Computed values

AgCuSbO4 (space group No. 13); r²SCAN+rVV10; volume 11.8 Å³ per atom
RaAg2F8 (space group No. 82); DFT-r2SCAN; volume 16.3 Å³ per atom
Ba2CaY2C3 (space group P-1); DFT-r2SCAN; volume 30.5 Å³ per atom
TaO2(NO3) (space group No. 67); r²SCAN+rVV10; volume 16.5 Å³ per atom
Ba2SrTi2S6 (space group No. 139); DFT-HSE06; volume 25.6 Å³ per atom
V2C (space group Pbcn); DFT-r2SCAN; volume 10.8 Å³ per atom [experiment: volume 10.99 Å³/atom (diffraction)]
Mn2MoO6 (space group C2/m); r²SCAN+U; volume 11.9 Å³ per atom
La5V2O12 (space group C2); r²SCAN+U; volume 15.1 Å³ per atom
Fe5Ga2O10 (space group C2); r²SCAN+U; volume 10.8 Å³ per atom
FrMoO3F (space group No. 76); r²SCAN+rVV10; volume 17.1 Å³ per atom
GeIr2O7 (space group C2/c); DFT-r2SCAN; volume 10.2 Å³ per atom
CuV4O10 (space group C2); DFT-r2SCAN; volume 12.3 Å³ per atom